First-principles data

At the GGA-PBEsol level, the cadmium zinc selenide CdZn3Se4 [P3m1] shows an E_form of -0.62 eV/atom.
According to GGA-PBEsol, Zn4Te3S [Cc] (42% unlike-species pairs, P1 ordering) has a hole effective mass (harmonic mean over directions) of 0.233 m0 and an energy relative to the Cm ordering of -4.080 meV/atom.
Experiment gives unstrained WS2 (R3m) a volume of 17.74 Å³/atom (diffraction). According to PBE+D3(BJ), rhombohedral WS2 (-0.75% isotropic strain within the (0001) plane) has a V/N of 17.2 Å^3/atom.
According to GFN1-xTB (tight binding), CuAu-ordered GaAlAs2 [P-4m2] (-2% biaxial strain in the (001) plane) (remark: without LO-TO splitting) has a highest Γ-point phonon frequency of 342 cm⁻¹.
According to DFT-LDA, the hafnium zirconium oxide HfZr3O8 [Pm] (+2.4% isotropic strain within the (001) plane) has a hole effective mass (harmonic mean over directions) of 3.323 m0.
At the optB88-vdW level, CaPb2Zr3O9 [P4mm] (on the lattice of CaPb2Ti3O9) shows a hole effective mass (harmonic mean over directions) of 0.648 m0.
At the PBE+D3(BJ) level, WVS4 [P-3m1] shows an E_form of -0.97 eV/atom.
According to Stillinger-Weber (force field), Cd3S2Se [P3m1] (-1.5% isotropic strain within the (0001) plane) has a strain energy of 4.781 meV/atom and an average in-plane stress (σxx + σyy)/2 (tensile > 0) of -2.027 GPa.
According to r²SCAN, the zirconium titanium nitride Zr2Ti3N5 [C2/m] has a lattice parameter a of 10.32 angstrom, a cell length b of 3.108 angstrom, a unit-cell edge length c of 7.613 angstrom, a density ρ of 6.183 g/cm3, an average nearest-neighbor distance of 2.126 angstrom and a lattice angle β of the conventional cell of 119.4 °.
At the rev-vdW-DF2 level, SnGe7Se5Te3 [Pm] shows a hole effective mass (harmonic mean over directions) of 0.316 m0.
At the MACE-MPA-0 (machine-learned potential) level, SrAgNiAs2 [I-4m2] (+2% biaxial strain in the (001) plane, other dimensions held) shows a strain energy of 6.210 meV/atom and an average in-plane stress (σxx + σyy)/2 (tensile > 0) of 2.320 GPa.
At the PW91 level, the tantalum niobium boride TaNbB2 [Cc] (remark: doubtful: it includes the strain energy of another functional's geometry) shows an E_form of -0.78 eV/atom.